Calculated properties

[DFT-HSE06] tetragonal intermetallic InSn (P4/mmm, tetragonal), +1% uniaxial strain along [100]: density of states within about 0.2 eV of the Fermi level = 0.439 states/eV per atom, mean Fermi velocity = 12.16 10⁵ m/s
[WC] tetragonal intermetallic TaPd2Ni (P4/mmm, tetragonal), -3.6% biaxial strain in the (001) plane: density of states within about 0.2 eV of the Fermi level = 1.765 states/eV per atom, mean Fermi velocity = 1.670 10⁵ m/s, largest spin moment on one atom = 0.000 μB, spin polarisation near the Fermi level = 16.08 %
[DFT-HSE06] tetragonal calcium platinum copper silicide (CaPtCuSi2) (I-4m2, tetragonal): density of states within about 0.2 eV of the Fermi level = 0.349 states/eV per atom, shear modulus (Hill average) = 53.51 GPa, Young's modulus (Hill average) = 138.9 GPa, elastic constant C11 = 191.1 GPa, elastic constant C12 = 52.02 GPa, elastic constant C13 = 86.91 GPa
[MS2] Ti2InN (R-3m): density of states within about 0.2 eV of the Fermi level = 0.579 states/eV per atom, mean Fermi velocity = 2.663 10⁵ m/s
[mBEEF] tetragonal SmBi2O4Br (P4/mmm, tetragonal): density of states within about 0.2 eV of the Fermi level = 0.574 states/eV per atom, spin polarisation near the Fermi level = 100 %, largest spin moment on one atom = 5.034 μB
[BLYP] monoclinic intermetallic Ni3Sn4 (C2/m, monoclinic), +1.2% shear strain between [010] and [100]: density of states within about 0.2 eV of the Fermi level = 0.426 states/eV per atom
[DFT-r2SCAN] L12 AuPd3: density of states within about 0.2 eV of the Fermi level = 1.242 states/eV per atom, mean Fermi velocity = 2.967 10⁵ m/s
[DFT (LDA)] Pt5Ag (Cmmm): density of states within about 0.2 eV of the Fermi level = 1.162 states/eV per atom
[r2SCAN+D3(BJ)] monoclinic TiSnS2Se2 (Pm, monoclinic): density of states within about 0.2 eV of the Fermi level = 0.185 states/eV per atom
[r2SCAN+SOC] hexagonal intermetallic SrHgSn (P6_3mc, hexagonal): density of states within about 0.2 eV of the Fermi level = 0.120 states/eV per atom
[vdW-DF-cx] orthorhombic zirconium molybdenum carbide (ZrMo2C) (Cmmm, orthorhombic): density of states within about 0.2 eV of the Fermi level = 0.855 states/eV per atom, mean Fermi velocity = 3.253 10⁵ m/s
[r2SCAN+SOC] hexagonal intermetallic SrMgGa4 (P-6m2, hexagonal): density of states within about 0.2 eV of the Fermi level = 0.241 states/eV per atom
[DFT-HSE06] ScCo2Sn (Fm-3m), +1.5% biaxial strain in the (001) plane: density of states within about 0.2 eV of the Fermi level = 0.460 states/eV per atom, spin polarisation near the Fermi level = -55.35 %, largest spin moment on one atom = 1.827 μB [lab value: unstrained ScCo2Sn (Fm-3m): ordered moment 0.55 μB (for Co, magnetization at 5 K)]
[r2SCAN+D3(BJ)-ATM] cubic intermetallic PdGaSn (F-43m, cubic): density of states within about 0.2 eV of the Fermi level = 0.320 states/eV per atom, mean Fermi velocity = 10.94 10⁵ m/s
[r2SCAN+SOC] tetragonal MgAg2SbS4 (I-42m, tetragonal): density of states within about 0.2 eV of the Fermi level = 0.377 states/eV per atom
[mBEEF] tetragonal intermetallic TaAlW6 (P4/mmm, tetragonal) (remark: doubtful): density of states within about 0.2 eV of the Fermi level = 0.707 states/eV per atom
[DFT (LDA)] VFeCoIn (F-43m) (remark: not the ground state): density of states within about 0.2 eV of the Fermi level = 1.005 states/eV per atom, mean Fermi velocity = 1.332 10⁵ m/s, spin polarisation near the Fermi level = 60.11 %, largest spin moment on one atom = 0.520 μB
[MS-PBEl] monoclinic intermetallic PdPt (C2/m, monoclinic): density of states within about 0.2 eV of the Fermi level = 1.815 states/eV per atom, mean Fermi velocity = 3.042 10⁵ m/s
[MS-B86bl] trigonal calcium gallium silicide (CaGa2Si2) (P-3m1, trigonal): density of states within about 0.2 eV of the Fermi level = 0.169 states/eV per atom
[r2SCAN+rVV10] tetragonal intermetallic NbNi4 (I4/m, tetragonal): density of states within about 0.2 eV of the Fermi level = 1.137 states/eV per atom, Drude plasma energy (mean over directions) = 2.894 eV, Drude plasma energy (in the basal plane) = 2.993 eV, Drude plasma energy (along c) = 2.683 eV, resistivity times mean free path, ρλ (mean over directions) = 12.84 10⁻¹⁶ Ω m², resistivity times mean free path, ρλ (in the basal plane) = 12.97 10⁻¹⁶ Ω m²
[r2SCAN+rVV10] VRh2Ni (P4/mmm): density of states within about 0.2 eV of the Fermi level = 0.933 states/eV per atom, mean Fermi velocity = 2.766 10⁵ m/s
[DFT-r2SCAN] tetragonal intermetallic Cu2AuIn (P4/mmm, tetragonal): density of states within about 0.2 eV of the Fermi level = 0.255 states/eV per atom, mean Fermi velocity = 11.66 10⁵ m/s, shear modulus (Hill average) = 34.82 GPa, Young's modulus (Hill average) = 95.95 GPa, elastic constant C11 = 180.6 GPa, elastic constant C12 = 94.58 GPa
[r2SCAN+SOC] PtRuCuAl3 (Pmm2): density of states within about 0.2 eV of the Fermi level = 0.551 states/eV per atom
[DFT-HSE06] tetragonal intermetallic NbIr2Cu (I4/mmm, tetragonal): density of states within about 0.2 eV of the Fermi level = 0.374 states/eV per atom, mean Fermi velocity = 7.003 10⁵ m/s
[WC] ScIrGa5 (P4/mmm): density of states within about 0.2 eV of the Fermi level = 0.315 states/eV per atom
[optB88-vdW] orthorhombic intermetallic MoNi (Pmma, orthorhombic): density of states within about 0.2 eV of the Fermi level = 0.929 states/eV per atom, mean Fermi velocity = 3.176 10⁵ m/s
[r2SCAN+SOC] tetragonal strontium silver palladium germanide (SrAgPdGe2) (I-4m2, tetragonal): density of states within about 0.2 eV of the Fermi level = 0.440 states/eV per atom
[DFT-HSE06] cubic intermetallic NiAgIn (F-43m, cubic): density of states within about 0.2 eV of the Fermi level = 0.410 states/eV per atom, mean Fermi velocity = 9.736 10⁵ m/s, shear modulus (Hill average) = 14.85 GPa, Young's modulus (Hill average) = 42.14 GPa, elastic constant C11 = 113.4 GPa, elastic constant C12 = 73.71 GPa
[rev-vdW-DF2] cubic ordered Ta0.5Nb0.5 (Fd-3m, cubic): density of states within about 0.2 eV of the Fermi level = 1.416 states/eV per atom, mean Fermi velocity = 5.400 10⁵ m/s
[DFT-HSE06] rhombohedral Sc2SbSe (R3m, rhombohedral), on the lattice of Sc2SbTe: density of states within about 0.2 eV of the Fermi level = 0.659 states/eV per atom, mean Fermi velocity = 3.010 10⁵ m/s
[DFT (LDA)] orthorhombic intermetallic Sc2Cd (Cmcm, orthorhombic), on the lattice of Sc2Zn: density of states within about 0.2 eV of the Fermi level = 1.160 states/eV per atom
[DFT-r2SCAN] TiPtRhZn (I-4m2): density of states within about 0.2 eV of the Fermi level = 0.329 states/eV per atom, mean Fermi velocity = 6.130 10⁵ m/s, Drude plasma energy (mean over directions) = 4.905 eV, Drude plasma energy (along c) = 7.695 eV, resistivity times mean free path, ρλ (mean over directions) = 13.40 10⁻¹⁶ Ω m², resistivity times mean free path, ρλ (along c) = 5.547 10⁻¹⁶ Ω m²